First-principles data

monoclinic CaCo3As8O16 (P2/m)
functional: r²SCAN+U
mean atomic volume: 14.9 Å³ per atom

tetragonal YGeTe (P4/nmm)
functional: r²SCAN
mean atomic volume: 25.5 Å³ per atom

CuCo11O11F (C2/m)
functional: r²SCAN+U
mean atomic volume: 9.8 Å³ per atom

monoclinic PdSbO4 (P2_1/c)
functional: r²SCAN
mean atomic volume: 11.7 Å³ per atom

orthorhombic GeS2 (I2_12_12_1)
functional: r²SCAN+rVV10
mean atomic volume: 22.5 Å³ per atom
measured: GeS2 (I-42d): volume 22.88 Å³/atom (diffraction)

hexagonal ErNiSn intermetallic (P6_3mc)
functional: r²SCAN
mean atomic volume: 20.1 Å³ per atom
measured: ErNiSn (Pnma): volume 19.88 Å³/atom (diffraction)

B4As4S7 (P-1)
functional: r²SCAN+rVV10
mean atomic volume: 20.5 Å³ per atom

tetragonal Ta3NbO4(AsO4)4 (P4)
functional: r²SCAN
mean atomic volume: 12.4 Å³ per atom

triclinic Mg2Be6Te3Se5 (P1)
functional: r²SCAN+rVV10
mean atomic volume: 21.1 Å³ per atom

triclinic La12Mo11ReON35 (P1)
functional: HSEsol
mean atomic volume: 15.8 Å³ per atom

trigonal Cd3ZnTe4 (cadmium zinc telluride) (P3m1)
functional: r²SCAN+rVV10
mean atomic volume: 33.0 Å³ per atom

tetragonal Mg10AlSi8AsP20 (I-4)
functional: r²SCAN
mean atomic volume: 21.1 Å³ per atom